First-principles data

| Compound | Space group | Case | Method | Remark | Result | experiment |
|---|---|---|---|---|---|---|
| cubic AlCuY2 | No. 225 | - | DFT (r2SCAN) | - | density ρ 4.918 g/cm3; average nearest-neighbour interatomic distance 3.087 Å; unit-cell edge length a 7.130 Å; average distance from the Al site to its 8 nearest neighbors 3.087 Å | - |
| trigonal Zr3C2 | No. 164 | - | hybrid DFT (HSE06) | - | calculated band gap Eg 0.00 eV | - |
| rhombohedral PtTe | No. 166 | -1.2% uniaxial deformation along [1-100] | N12-SX | - | calculated band gap Eg 0.00 eV | unstrained PtTe (R-3m): band gap = 0 eV (a metal, no gap) |
| hexagonal InPd | No. 191 | - | PET-OMat-S (machine-learned potential) | without LO-TO splitting | maximum zone-center phonon frequency (no LO-TO splitting) 214 cm^-1 | - |
| hexagonal MoTiS2Se2 | No. 187 | - | GFN1-xTB (tight binding) | doubtful: it relaxed to a cell whose proportions differ from the given one's by over 8% | near-Fermi-level density of states (DOS, window half-width ≈ 0.2 eV) 0.721 states/eV per atom | - |
| KAgZn3SO3 | Cm | - | SevenNet-0 (machine-learned potential) | - | bulk modulus B0 46 GPa | - |
| TiWSi4 | F222 | - | rev-vdW-DF2 | - | average volume per atom 14.0 A^3/atom | - |
| CsRbOsO2F4 | Cm | -1.5% biaxial strain in the (001) plane | hybrid DFT (HSE06) | - | calculated lowest direct bandgap 3.171 eV | - |